Computed values

When BaMg$_2$O$_3$ (space group C2/m) is calculated with r2SCAN, the compression modulus is 64 GPa.
When a (10$\bar{1}$) slab of V$_3$O$_7$(OH) (space group P2$_1$/m) is calculated with r2SCAN+rVV10, the ionization potential is 8.57 eV.
We ran r2SCAN on Li$_3$SbSe$_4$ (space group I$\bar{4}$2m) and found that its calculated smallest direct band-gap energy E$_g$,dir is 1.91 eV.
We ran r2SCAN on bcc iron (space group Im$\bar{3}$m) and found that its mean atomic volume is 11.8 Å^3/atom. In the lab, it shows a volume of 11.78 Å³/atom (diffraction).